At the DFT-PBE level, YGa3N4 (P-6m2) shows a density ρ of 5.616 g cm⁻³, an average nearest-neighbor distance of 2.092 Å, a lattice parameter along the a axis of 3.676 Å, a lattice parameter c of 8.946 Å and a mean distance d_avg of the 3 nearest atoms from the Y site of 2.123 Å.
At the DFT-PBEsol level, Ti2CdSi (Pmmm) (+3.6% shear strain between [010] and [100]) shows an electronic density of states near the Fermi level (within about 0.2 eV) of 0.915 states/eV per atom, a mean Fermi velocity ⟨vF⟩ of 2.394 10⁵ m/s, a strain energy per atom of 5.782 meV/atom and a shear stress component of 3.228 GPa.
At the SevenNet-0+D3(BJ) (machine-learned potential) level, 2H-zinc(II) selenide (input structure: wurtzite (B4)) shows a compression modulus of 64 GPa. As measured, ZnSe (F-43m) has a bulk modulus of 62.4 GPa.
At the PET-OMAD-S (machine-learned potential) level, Ga (I-43d) (-1% biaxial strain in the (111) plane) shows an average volume per atom of 17.8 Å^3/atom. In the lab, unstrained Ga (Cmcm) shows a volume of 18.63 Å³/atom (220 K, diffraction).
At the DFT-PBEsol level, Co1 Cu6 Ni2 Pt3 (#25) ((100)-plane biaxial strain: -1.2%) shows an average volume per atom of 12.1 Å^3/atom.
At the PET-OMat-S (machine-learned potential) level, Hf2 N5 V1 Zr2 (#166) shows an average volume per atom of 11.4 Å^3/atom.
According to DFT (LDA), Ba2 Ca1 O9 Ti3 (#65) (remark: doubtful: it includes the strain energy of another functional's geometry) has a formation enthalpy of -3.66 eV atom⁻¹.
At the DFT-PBEsol level, Cs1 Cu1 Na2 S2 (#99) (remark: doubtful) shows a ⟨ε∞⟩ of 6.120.
According to LAK, Fe1 O3 Sb1 (#161) (in the ferromagnetic phase) (remark: doubtful: it includes the strain energy of another functional's geometry) has a formation enthalpy of -1.35 eV atom⁻¹.
At the MACE-MPA-0 (machine-learned potential) level, ordered SrHf0.5Zr0.5O3 (#87) (remark: without LO-TO splitting) shows an ω_max(Γ) of 775 1/cm.
At the optB88-vdW level, Mo1 Nb1 S3 Se1 (#156) (6 GPa) (remark: doubtful) shows an electronic density of states near the Fermi level (within about 0.4 eV) of 0.364 states/eV per atom.
According to DFT-PBEsol, titania (TiO2) (#136) (with the lattice vectors of SnO2) has a c33 of 234.2 GPa, a c44 of 83.84 GPa, a Poisson's ratio from the Hill-averaged bulk and shear moduli of 0.167, a longitudinal wave speed cL in a polycrystal of 7.162 km s⁻¹, a vt (polycrystal) of 4.528 km s⁻¹ and an elastic-constant Debye temperature TD of 644.1 K. In the lab, unstrained TiO2 (rutile, P42/mnm) shows a C33 of 480 GPa (298 K), a C44 of 123.9 GPa (single crystal), a Poisson's ratio of 0.27 (ceramic, fully dense), a longitudinal speed of sound of 9.21 km/s (isotropic polycrystalline average), a transverse speed of sound of 5.15 km/s (polycrystal) and a Debye temperature of 726 K (derived from elastic constants).
According to PET-MAD-S 1.6 (machine-learned potential), B20 RuGe (#198) has a longitudinal wave speed cL in a polycrystal of 4.898 km s⁻¹, a vt (polycrystal) of 2.580 km s⁻¹ and an elastic-constant Debye temperature TD of 352.7 K.
At the DFT-PBE level, Ge1 N2 O1 Si1 (#4) (remark: doubtful) shows a hole effective mass mh* harmonically averaged over directions of 7.569 m_e.
At the HSEsol level, LaCN (C2/m) shows a computed lowest direct bandgap of 1.485 eV.
At the vdW-DF level, ordered PtPdGe0.5Si1.5 (#6) ((001)-plane biaxial strain: +1%) shows a computed band-gap energy of 0.00 eV.